First-principles data

Crystal	Symmetry	System	Theory	Remark	Result	measured
monoclinic HfZnLaAs3	No. 11	-	vdW-DF-C09	doubtful: it includes the strain energy of another functional's geometry	formation energy -0.9 eV per atom	-
SrCuO2	Cmmm	-	DFT-PBEsol	-	lowest optical phonon at the zone centre (negative if imaginary) 99.60 cm⁻¹	-
rhombohedral NiCo6Fe2La3	No. 166	-	PBEsol+DMFT	-	calculated band gap 0.0 eV	-
Ba2HgMoO6	I4/m	-	DFT-HSE06	-	volume 15 Å³ per atom	-
trigonal ordered Zr0.5Ti0.5N	No. 156	-	DFT-PBEsol	-	formation energy -1.9 eV per atom	-
orthorhombic CoIr2Y2	No. 71	under 15 GPa pressure	N12	-	density of states within about 0.2 eV of the Fermi level 0.940 states/eV per atom; spin polarisation near the Fermi level -39.24 %; largest spin moment on one atom 0.633 μB	-
orthorhombic WO3	No. 60	under biaxial strain of -3% in the (001) plane	SevenNet-0 (machine-learned potential)	-	volume 14 Å³ per atom	unstrained WO3 (P21/c): volume = 13.24 Å³/atom (diffraction)
monoclinic PbS2O8	No. 12	-	TASK	-	median energy of the optical transitions 6.683 eV	-
hexagonal Sb2O3	No. 186	under 8 GPa pressure	DFT-HSE06	-	volume 13 Å³ per atom	Sb2O3 (Fd-3m) at ambient pressure: volume = 17.10 Å³/atom (diffraction)
monoclinic Co2Ta	No. 12	-	EAM (force field)	-	shear modulus (Hill average) 76.79 GPa; Young's modulus (Hill average) 205.6 GPa; Poisson's ratio (Hill average) 0.338; longitudinal speed of sound in a polycrystal 4.939 km/s; transverse speed of sound in a polycrystal 2.441 km/s; elastic Debye temperature 348.5 K	-
tetragonal Ag3Ta	No. 139	lattice fixed to that of TaPd3	DFT (LDA)	-	calculated band gap 0.0 eV	-
trigonal ZnSiSe	No. 156	lattice fixed to that of ZnGeSe	DFT-PBEsol	-	calculated band gap 0.0 eV	-
B2 VRu	Pm-3m	-1.2% uniaxial strain along [111]	CHGNet 0.3.0 (machine-learned potential)	-	volume 14 Å³ per atom	unstrained VRu (Pm-3m): volume = 13.50 Å³/atom (diffraction)
monoclinic La2SSe2	No. 12	-	DFT-r2SCAN	-	volume 34 Å³ per atom	-
VSn3S4Te4	C2	-	DFT-PBEsol	-	volume 27 Å³ per atom	-
orthorhombic InB3N4	No. 38	-	DFT-r2SCAN	-	volume 10 Å³ per atom	-